{"formula": "YSeH", "sg": "P-6m2", "case": "+1% biaxial strain in the (0001) plane", "xc": "revPBE", "conduction-band effective mass [m_0]": 0.28}
{"formula": "intermetallic CoAgCu", "sg": "P3m1", "case": "-4.5% biaxial strain in the (0001) plane", "xc": "GGA-PBEsol", "lattice parameter along the a axis [Å]": 2.520, "lattice parameter c [Å]": 13.33, "ρ_calc [g/cm^3]": 10.44, "average nearest-neighbor distance ⟨d_NN⟩ [Å]": 2.500, "shortest center-to-vertex distance in the Cu coordination polyhedron [Å]": 2.489, "longest Cu–neighbour distance in the first coordination sphere [Å]": 2.741}
{"formula": "Na₂H₃CO₄F", "sg": "P2₁/m", "case": "-2% biaxial strain in the (010) plane", "xc": "PBE+D3(BJ)", "directionally averaged hole effective mass (harmonic mean) [m_0]": 5.105}
{"formula": "cubic AsGa", "xc": "GW (G₀W₀@PBE)", "theoretical minimum direct band gap [eV]": 0.845, "experiment": "band gap = 1.4 eV (300 K)"}
{"formula": "C₂SiV", "sg": "P4̄m2", "xc": "r²SCAN", "V/N [Å³/atom]": 11.1}
{"formula": "TlSe-type In₀.₅Ga₀.₅Se", "case": "+1.5% biaxial strain in the (110) plane, other dimensions held", "xc": "GGA-PBEsol", "elastic strain energy [meV/atom]": 2.690, "average in-plane normal stress (+ tensile, − compressive) [GPa]": 1.226}
{"formula": "HfSiC2", "sg": "P3m1", "xc": "r²SCAN", "remark": "doubtful", "conduction-band effective mass [m_0]": 0.68}
{"formula": "L10 NiPt", "sg": "P4/mmm", "xc": "SevenNet-0 (machine-learned potential)", "heat of formation [eV atom⁻¹]": -0.11, "experiment": "Pt0.5Ni0.5 (alloy, Fm-3m): formation enthalpy = -9.264 kJ/mol (298 K, solid solution, from solid Pt and Ni)"}
{"formula": "barium titanium oxide BaTiO₃", "sg": "Amm2", "case": "+3% biaxial strain in the (001) plane", "xc": "GGA-PBEsol", "V/N [Å³/atom]": 13.3, "experiment": "unstrained BaTiO3 (Amm2): volume = 12.87 Å³/atom (diffraction)"}
{"formula": "ordered Si₂.₅Ge₀.₅Sb₄", "sg": "Pm", "xc": "PET-OMAD-S (machine-learned potential)", "V/N [Å³/atom]": 31.3}
{"formula": "Ti2Rh3Co3", "sg": "P-4m2", "case": "+1% biaxial strain in the (001) plane", "xc": "GGA-PBE", "net magnetic moment μ [μ_B/atom]": 0.22}
{"formula": "K2AgFeF6", "sg": "Fm-3m", "xc": "SevenNet-0 (machine-learned potential)", "remark": "not the ground state", "V/N [Å³/atom]": 16.6}
{"formula": "ordered PbSe₀.₁₂₅Te₀.₈₇₅", "sg": "C2/m", "case": "-1.6% uniaxial strain along [010]", "xc": "GGA-PBE", "lattice parameter along the a axis [Å]": 30.42, "length of lattice vector b [Å]": 4.540, "lattice parameter c [Å]": 8.020, "ρ_calc [g/cm^3]": 7.910, "average nearest-neighbor distance ⟨d_NN⟩ [Å]": 3.227, "shortest center-to-vertex distance in the Pb coordination polyhedron [Å]": 3.148}
{"formula": "β-quartz GeO₂", "xc": "GGA-PBE", "remark": "doubtful", "directionally averaged hole effective mass (harmonic mean) [m_0]": 3.525}
{"formula": "yttrium aluminum nitride YAl₃N₄", "sg": "P4̄3m", "xc": "WC", "conduction-band effective mass [m_0]": 0.26}
{"formula": "ordered Ge₀.₁₂₅Si₀.₈₇₅", "sg": "Pmm2", "xc": "r²SCAN", "remark": "without LO-TO splitting", "highest phonon wavenumber at q = 0 (without LO–TO splitting) [1/cm]": 510}
{"formula": "CuAu-ordered In₀.₅Ga₀.₅Sb", "sg": "P4̄m2", "case": "-1% uniaxial strain along [110]", "xc": "SCAN", "V/N [Å³/atom]": 31.5}
{"formula": "NiCoIn", "sg": "P63/mmc", "xc": "GGA-PBE", "lattice parameter along the a axis [Å]": 4.345, "lattice parameter c [Å]": 5.178, "ρ_calc [g/cm^3]": 9.117, "average nearest-neighbor distance ⟨d_NN⟩ [Å]": 2.535, "shortest center-to-vertex distance in the In coordination polyhedron [Å]": 2.509, "longest In–neighbour distance in the first coordination sphere [Å]": 2.823}
{"formula": "L12 GePt₃", "xc": "r²SCAN", "density of states within about 0.2 eV of the Fermi energy [states/eV per atom]": 0.362, "Fermi-surface average of v_F [10⁵ m/s]": 3.312, "VRH shear modulus G [GPa]": 52.10, "polycrystalline Young's modulus (Hill) [GPa]": 145.3, "C11 [GPa]": 287.3, "C12 [GPa]": 201.0}
{"formula": "hexagonal La₂O₃", "sg": "P3̄m1", "case": "-1.5% uniaxial strain along [1-100]", "xc": "GGA-PBEsol", "frequency of the lowest Γ-point optical mode (negative values denote imaginary frequencies) [1/cm]": 103.7}
{"formula": "AlAsIn₂P₂", "sg": "P3m1", "xc": "HSE06@PBE", "theoretical minimum direct band gap [eV]": 1.330}
{"formula": "KScAg4O4", "sg": "I-4m2", "case": "at 5 GPa", "xc": "LDA", "remark": "doubtful", "directionally averaged hole effective mass (harmonic mean) [m_0]": 1.627}
{"formula": "chromium molybdenum carbide CrMoC₂", "sg": "R3̄m", "xc": "SevenNet-l3i5 (machine-learned potential)", "C44 [GPa]": 136.6, "Voigt-Reuss-Hill Poisson ratio ν_VRH": 0.367, "longitudinal wave velocity of the polycrystalline aggregate [km s⁻¹]": 7.762, "v_t (polycrystal) [km s⁻¹]": 3.557, "θ_D from elastic constants [K]": 562.1}
{"formula": "titanium tantalum niobium carbide TiTa₂NbC₄", "sg": "Cm", "case": "+3% biaxial strain in the (010) plane", "xc": "GGA-PBEsol", "lattice parameter along the a axis [Å]": 10.66, "length of lattice vector b [Å]": 3.071, "lattice parameter c [Å]": 5.563, "ρ_calc [g/cm^3]": 10.20, "average nearest-neighbor distance ⟨d_NN⟩ [Å]": 2.213, "shortest center-to-vertex distance in the Ti coordination polyhedron [Å]": 2.203}